Calculated properties

| Compound | Symmetry | System | Method | Result | expt. |
|---|---|---|---|---|---|
| herzenbergite (tin monosulfide) | - | +0.8% biaxial strain in the (001) plane | r²SCAN | a-axis lattice constant 11.48 angstrom; b lattice parameter 3.990 angstrom; unit cell dimension c 4.490 angstrom; density ρ 4.870 g/cm³; mean nearest-neighbour (NN) spacing 2.628 angstrom; minimum distance from Sn to its nearest neighbors 2.628 angstrom | SnS (orthorhombic layered, Pnma): a = 3.98, b = 4.33, c = 11.18 Å (on the paper's own axes); unstrained SnS (herzenbergite, Pnma): density 5.22 g/cm³ |
| Mo5Cu | C2/m, monoclinic | - | HSE12s | theoretical band gap 0.00 eV | - |